Simulation summary

Q: What does DFT-HSE06 give for 3R β-CuCNS (-3% biaxial strain parallel to (101̄0))?
A: The volume is 18 Å³/atom.
Experimentally, unstrained CuCNS (Pbca) has a volume of 16.53 Å³/atom (diffraction).

Task: estimate the CAM-B3LYP result for CdHg2ZnTe4 (I-4) (-1.6% biaxial strain in the (001) plane).
Answer: calculated smallest direct gap 2.952 eV

Task: estimate the r2SCAN+SOC result for rhombohedral Sc₄PtNi₂Al intermetallic (#166) (-1.5% biaxial strain parallel to (0001)).
Answer: density of states within about 0.2 eV of the Fermi level 0.619 states/eV per atom

Q: What does MACE-MPA-0+D3(BJ) (machine-learned potential) give for NaTlHg2Sb2 (P-3m1)?
A: The volume is 27 Å³/atom.